Calculated properties

We ran LDA on AuIn3As2Se2 (P-4m2, tetragonal) and found that its calculated band-gap energy is 0.0 eV.

We ran r2SCAN on Zr6CuAuAl4 (I4/mmm) and found that its density of states N(E) averaged over approximately EF ± 0.4 eV is 0.677 states/eV per atom, its G_Hill is 54.52 GPa, its VRH Young's modulus is 141.2 GPa, its C11 is 167.9 GPa, its C12 is 76.13 GPa and its C13 is 94.23 GPa.

Experiment gives K2H4CoSe2O10 (P-1) a = 6.587, b = 7.464, c = 5.557 Å (single crystal, single-crystal X-ray diffraction, on the paper's own axes). We ran PBEsol on K2H4CoSe2O10 (P-1) and found that its ρ is 3.208 g/cm³, its average nearest-neighbor distance is 1.591 angstrom, its unit cell dimension a is 5.554 angstrom, its cell length b is 6.524 angstrom, its lattice parameter c is 7.593 angstrom and its average Se-site bond length (4 nearest neighbors) is 1.676 angstrom.

When Al4Si2SeS (Aem2, orthorhombic) is calculated with HLE16, the direction-averaged hole mass mh (harmonic mean) is 0.487 mₑ.

We ran rev-vdW-DF2 on GeH4 (Pmma) (remark: doubtful) and found that its index of refraction n for 589 nm light is 1.370.

When HfS2 (Pca21, orthorhombic) is calculated with HSE06, the volume per atom is 19 Å3/atom.

When A15 V3Co (under uniaxial strain of +1% in the [110] direction) is calculated with MEAM (force field), the elastic strain energy is 0.749 meV per atom and the uniaxial tensile stress (negative in compression) is 1.862 GPa.

We ran WC on Cs6O2ClBr (Cmmm, orthorhombic) (remark: doubtful: it includes the strain energy of another functional's geometry) and found that its E_form is -1.4 eV/atom.

When cubic BaVO3 (under uniaxial strain of +1.5% in the [111] direction) is calculated with LDA, the density of states N(E) averaged over approximately EF ± 0.2 eV is 0.337 states/eV per atom.

When Y2Cu2Te (P-6m2, hexagonal) is calculated with r2SCAN, the E_form is -0.8 eV/atom.

When CsCl-type PdAl is calculated with HSE06, the volume per atom is 14 Å3/atom.

We ran r2SCAN on GaVO4 (I41/a) and found that its calculated band-gap energy is 2.5 eV.

We ran r2SCAN on AlAsS4 (I-4) and found that its E_form is -0.5 eV/atom.

When CaLaNi2Si4 (Amm2, orthorhombic) is calculated with PET-OMat-S (machine-learned potential), the lowest zone-centre optic mode frequency (negative when imaginary) is 102.9 cm^-1.

When AgI3 (R-3m, rhombohedral) is calculated with GFN1-xTB (tight binding), the calculated band-gap energy is 0.9 eV.

We ran r2SCAN+rVV10 on Mn7Al2O6 (C2/m, monoclinic) and found that its calculated band-gap energy is 0.0 eV.

When La2Ir3NiP4 (P-4m2, tetragonal) is calculated with HSE06, the density of states N(E) averaged over approximately EF ± 0.2 eV is 0.338 states/eV per atom.

When CdZn5STe3Se2 (Pm, monoclinic) is calculated with LDA, the direction-averaged hole mass mh (harmonic mean) is 0.207 mₑ.

We ran r2SCAN-L on TaTiPt10 (Pmmm, orthorhombic) (cell parameters taken from TaTiIr10) and found that its calculated band-gap energy is 0.0 eV.

When CoCuAl4 (C2/m) is calculated with LDA, the volume per atom is 13 Å3/atom.

When Cs2GaInI6 (P4/mmm) is calculated with r2SCAN, the E_form is -1.2 eV/atom.

We ran TM on Hg6S2SeTe3 (C2/m, monoclinic) (remark: doubtful: it includes the strain energy of another functional's geometry) and found that its E_form is 0.0 eV/atom.

When La2S2Se (R-3m, rhombohedral) is calculated with rev-vdW-DF2, the K0 is 29 GPa.

We ran r2SCAN-L on Ir3RuO8 (Immm, orthorhombic) and found that its density of states N(E) averaged over approximately EF ± 0.4 eV is 0.483 states/eV per atom.

When TaNbCo4 (F-43m) is calculated with r2SCAN, the density of states N(E) averaged over approximately EF ± 0.2 eV is 1.471 states/eV per atom.

We ran PBEsol on FePtSe4 (P21/c, monoclinic) (remark: doubtful) and found that its ρ is 9.110 g/cm³, its average nearest-neighbor distance is 2.369 angstrom, its unit cell dimension a is 5.933 angstrom, its cell length b is 5.906 angstrom, its lattice parameter c is 5.897 angstrom and its β (conventional cell) is 90.57 °.

We ran r2SCAN on Sr2Pd2Ag (C2/c, monoclinic) and found that its volume per atom is 24 Å3/atom.

When BaCrPO6 (P312, trigonal) is calculated with r2SCAN, the calculated band-gap energy is 0.5 eV.

We ran WC on Fe2WCSn (P4/mmm, tetragonal) and found that its total magnetic moment per atom is 0.7 μ_B/atom.

We ran GAM on ordered PbSe0.5Te0.5 (Fd-3m, cubic) and found that its volume per atom is 35 Å3/atom.

When Mg2CdSnSe4 (Pmm2, orthorhombic) is calculated with PBEsol, the K0 is 63 GPa.

When Se3Te2 (Cc, monoclinic) is calculated with rev-vdW-DF2, the direction-averaged hole mass mh (harmonic mean) is 0.844 mₑ.